Calculated properties

Calculations on La4CuMn3O12 [P-1] with r²SCAN yield an E_f of -2.87 eV/atom.
As measured, FeF2 (P42/mnm) has a volume of 12.17 Å³/atom (diffraction). With GGA-PBE, we obtain for rutile iron(II) fluoride a mean atomic volume of 12.5 Å3/atom.
Calculations on ZrReSi [P-62m] with r²SCAN yield a mean atomic volume of 16.0 Å3/atom.
With r²SCAN, we obtain for KFeP [P4/nmm] a highest magnetic moment on any atom of 2.64 μ_B, a Js of 0.00 T, an absolute spin polarisation at the Fermi level of 0.0 % and an energy gain of the FM state over the most stable alternative spin configuration of -344.9 meV per magnetic atom.
With GGA-PBE, we obtain for RbNa7Co2O6 [C2/m] a calculated VBM–CBM gap of 0.65 eV.
As measured, YAlGe (Cmcm) has a volume of 20.31 Å³/atom (diffraction). With GGA-PBE, we obtain for YAlGe [Cmcm] a mean atomic volume of 20.5 Å3/atom.
With GGA-PBE, we obtain for Rh9Te [P4/nmm] (no spin) an E_f of -0.04 eV/atom.
Calculations on CsInTe2 [C2/c] with GGA-PBE yield a mean atomic volume of 47.6 Å3/atom.
With r²SCAN, we obtain for LiPbIrF6 [R3] a density ρ of 6.99 g/cm^3, a ΔE vs. competing phases of 62 meV atom⁻¹ and a cohesive energy per atom of 4.10 eV/atom.
Calculations on MnThI6 [C2] with r2SCAN+U+rVV10 yield a mean atomic volume of 41.4 Å3/atom.
With GGA-PBE, we obtain for CeNi2Al3 [P6/mmm] an E_f of -0.60 eV/atom.
With r²SCAN, we obtain for Hf7Ge3O20 [Pban] a density ρ of 9.23 g/cm^3, a ΔE vs. competing phases of 18 meV atom⁻¹ and a cohesive energy per atom of 6.97 eV/atom.
Calculations on ScSbO4 [Cmmm] with r²SCAN yield a density ρ of 5.38 g/cm^3 and a cohesive energy per atom of 5.54 eV/atom.
Measurements on Bi3Fe5O12 (garnet, Ia-3d) find a saturation magnetisation of 0.12 T (reactive ion beam sputtered film on Gd3ScGa5O12). With r2SCAN+U, we obtain for Bi3Fe5O12 (bismuth iron garnet) [Ia-3d] a highest magnetic moment on any atom of 3.97 μ_B, a Js of 0.23 T and an energy gain of the FM state over the most stable alternative spin configuration of -209 meV per magnetic atom.
With r²SCAN, we obtain for NaBi(BO3)2 [R-3c] a mean atomic volume of 11.6 Å3/atom.
With r2SCAN0, we obtain for NaTaF6 [I4/m] an E_f of -3.56 eV/atom.